ordered PbS₀.₇₅Se₀.₂₅ [R3̄m, rhombohedral], V(Se)[0] center, 32 atoms per supercell by DFT (PBEsol) -> calculated E_LUMO − E_HOMO 0.000 eV
cubic SrTiO3 [Pm-3m] by DFT (PBEsol) -> average electronic part of the relative permittivity 6.358 [experimental value: electronic permittivity = 5.1 (cubic perovskite, single crystal, ellipsometry)]
VIr3 [Pm-3m] by r2SCAN+rVV10 -> near-Fermi-level density of states (DOS, window half-width ≈ 0.4 eV) 0.581 states/eV per atom
SrHfCu10 [P6/mmm], neutral Cu vacancy (site 1 of 3), 36-atom cell, from the pure elements by DFT (r2SCAN) -> defect formation energy 1.41 eV